Simulation summary

rock-salt GaP (space group No. 225) by r²SCAN => cell volume per atom 16.7 A^3/atom [experiment: GaP (F-43m): volume 20.24 Å³/atom (diffraction)]
Ca2HgPb (space group Fm-3m) by r²SCAN-L => cell volume per atom 28.6 A^3/atom
Al-Ru compound Al<sub>3</sub>Ru<sub>2</sub> (space group No. 164), at the lattice parameters of Al<sub>3</sub>Ni<sub>2</sub> by PET-OMat-S (machine-learned potential) (remark: without LO-TO splitting) => highest optical phonon frequency at Γ 454 cm-1
3R-NbS<sub>2</sub>, biaxially strained by +1% in the (0001) plane by r²SCAN+D3(BJ) => lowest zone-centre optic mode frequency (negative when imaginary) 214.4 cm-1
CdSnZn2Te4 (space group I-4) by HSE => computed VBM–CBM gap 0.91 eV
Nb-Ni compound Nb<sub>11</sub>Ni (space group No. 71) by SevenNet-0 (machine-learned potential) => bulk elastic modulus 178 GPa
Zr-Ir-Cu-Al compound Zr<sub>3</sub>Ir<sub>2</sub>CuAl<sub>3</sub> (space group No. 189) by GGA-PBEsol => bulk elastic modulus 163 GPa
ordered InP<sub>0.5</sub>As<sub>0.5</sub> (space group No. 12) by PET-OMAD-S (machine-learned potential) => lowest zone-centre optic mode frequency (negative when imaginary) 34.90 cm-1, mean κ<sub>lat</sub> (T = 300 K) 9.595 W/(m K), mean κ<sub>lat</sub> of the monoisotopic crystal at room temperature 9.606 W/(m K)
TaV<sub>3</sub>S<sub>4</sub>Se<sub>4</sub> (space group No. 156) by LDA => total magnetic moment per atom 0.16 Bohr magnetons per atom
CdHg4Se3Te2 (space group Imm2), -0.8% biaxial strain in the (001) plane by r²SCAN+rVV10 => cell volume per atom 31.1 A^3/atom
Ta-Rh-Co compound TaRhCo (space group No. 194) by WC => mean density of states in a window of roughly ±0.2 eV centred on E<sub>F</sub> 0.942 states/eV per atom
Y<sub>3</sub>Sc<sub>2</sub>In<sub>2</sub>N<sub>7</sub> (yttrium scandium indium nitride) (space group No. 139) by GGA-PBEsol => formation energy -1.27 eV/atom